Rb2TiBrCl5 (space group I4mm), +2.25% uniaxial strain along [110] | DD-r2SCANH | computed direct band gap: 4.618 eV
NiMo2Si2 (space group C2/m) | PET-OMat-S (machine-learned potential) (remark: without LO-TO splitting) | top zone-centre optical mode: 507 cm⁻¹
Fe2Co7Pt3 (space group Cm), on the lattice of Fe2Co7Ni3 | BEEF-vdW | average DOS within approximately ±0.4 eV of the Fermi level: 1.012 states/eV per atom | spin polarization around the Fermi energy: -28.56 % | maximum local spin moment: 2.444 μ_B
FeAlSn (space group I4mm), at the lattice parameters of FeAlGe | MS1 | average DOS within approximately ±0.2 eV of the Fermi level: 0.150 states/eV per atom | mean carrier speed at the Fermi energy: 6.011 10⁵ m/s | spin polarization around the Fermi energy: 99.96 % | maximum local spin moment: 1.126 μ_B
Al7P5As2 (space group I-4m2) | MACE-MPA-0+D3(BJ) (machine-learned potential) | E_f: -0.54 eV per atom
Hf2CAs (space group P63/mmc), +2% biaxial strain in the (0001) plane, other dimensions held | HSE06 | computed bandgap energy: 0.00 eV
Ti4RuPd (space group P4/mmm) | AM05 (remark: doubtful: it includes the strain energy of another functional's geometry) | E_f: -0.49 eV per atom
CAtN (space group R3m) | HSE06+D3 | computed bandgap energy: 5.10 eV
NiO (space group R-3m), -0.75% uniaxial strain along [1-100] | PBEsol+SOC (remark: doubtful) | electron effective mass: 0.90 mₑ
Fe3Se (space group Cmcm) | HISS | average DOS within approximately ±0.2 eV of the Fermi level: 0.138 states/eV per atom | spin polarization around the Fermi energy: 0.72 % | maximum local spin moment: 3.502 μ_B
GaCoF6 (space group R-3) | GGA-PBEsol | E_f: -2.14 eV per atom
BeCu2PbTe4 (space group I-4) | PET-MAD-S 1.6 (machine-learned potential) | arithmetic mean of the Voigt and Reuss shear moduli: 17.56 GPa | Hill-averaged Young's modulus: 46.77 GPa | second-order elastic constant C11: 60.94 GPa | second-order elastic constant C12: 39.35 GPa | second-order elastic constant C13: 38.88 GPa | second-order elastic constant C33: 61.14 GPa
wurtzite GaP (space group P6_3mc), applied [1-100]–[0001] shear of +1.5% | B1WC | computed bandgap energy: 2.19 eV [observed: GaP (wurtzite, P63mc): band gap = 2.13 eV (nanostructure, 4 K)]
Ta4Ir5P5 (space group I-4), under an applied pressure of 4 GPa | HSE06 | lattice parameter a: 9.110 angstrom | unit-cell parameter c: 5.841 angstrom | calculated density: 12.60 g/cm^3 | nearest-neighbor distance averaged over all atoms: 2.471 angstrom
cyclohexasulfur (S), under an applied pressure of 0.5 GPa | HLE17 | electron effective mass: 1.52 mₑ
BaLuP2O8 (space group P-3m1) | GGA-PBEsol | lowest Γ-point phonon frequency excluding acoustic modes (imaginary reported as negative): 34.14 cm⁻¹
ordered In0.25Ga0.5Al0.25Sb (space group I-4) | r²SCAN | volume: 30.5 A^3/atom
B2 YbZn | GGA-PBEsol | volume: 21.4 A^3/atom [observed: volume = 23.90 Å³/atom (diffraction)]
Ca2Co2SiN (space group Immm), under biaxial strain of -1.5% in the (010) plane, other dimensions fixed | MS1 | average DOS within approximately ±0.2 eV of the Fermi level: 0.466 states/eV per atom
MnAu3Ga (space group P2_1/m), magnetic moments reversed on every other (010) plane | HSE06 | computed bandgap energy: 0.00 eV
PbTiTeO6 (space group P-6c2) | GGA-PBEsol (remark: without LO-TO splitting) | top zone-centre optical mode: 672 cm⁻¹
AlB2N3 (space group Cm), under an applied pressure of 4.5 GPa | r2SCAN+rVV10 | volume: 8.7 A^3/atom
BaAg2Pd (space group Cmcm) | r²SCAN | calculated density: 7.651 g/cm^3 | nearest-neighbor distance averaged over all atoms: 2.831 angstrom | lattice parameter a: 4.524 angstrom | unit-cell edge length b: 11.04 angstrom | unit-cell parameter c: 7.986 angstrom | ⟨dNN⟩ (Ag site, 6-fold coordination): 2.881 angstrom
MgSnBi2 (space group P4/mmm), at the lattice parameters of CdSnBi2 | GGA-PBEsol (remark: doubtful) | average DOS within approximately ±0.2 eV of the Fermi level: 0.568 states/eV per atom | mean carrier speed at the Fermi energy: 7.722 10⁵ m/s
Cr3Te4 (space group R-3), at the lattice parameters of Mo3Te4 | GGA-PBEsol | nearest-neighbor distance averaged over all atoms: 2.559 angstrom | ⟨dNN⟩ (Cr site, 9-fold coordination): 2.599 angstrom
Ga2Al5P4As3 (space group R3m) | HSE06 | computed bandgap energy: 1.88 eV
Ru4CuNi (space group P3m1) | PET-OMat-S (machine-learned potential) | second-order elastic constant C44: 91.00 GPa | VRH Poisson's ratio: 0.290 | speed of sound (longitudinal, polycrystalline): 5.971 km s⁻¹ | shear sound speed (polycrystalline): 3.249 km s⁻¹ | Debye temperature derived from elastic moduli: 456.8 K
InGa2Sc3N6 (space group Amm2), biaxial ε∥ = +1%, (001) plane | GGA-PBEsol | reciprocal of the direction-averaged inverse hole effective mass: 0.146 mₑ | E_strain: 1.561 meV atom⁻¹ | average in-plane stress (tensile positive): 2.066 GPa
TiBr2I2 (space group Cmmm), applied [001]–[100] shear of +5.4% | r2SCAN+D3(BJ) (remark: doubtful) | electron effective mass: 0.59 mₑ
Na2TlSbO4 (space group I-42m) | MS1 | electron effective mass: 0.89 mₑ
Sr3SnHf2O9 (space group P4/mmm), under an applied pressure of 1.5 GPa | HSE06@PBE | computed bandgap energy: 4.79 eV
Si2GeC3 (space group Cm), biaxial ε∥ = +1.6%, (100) plane | r²SCAN | computed direct band gap: 2.015 eV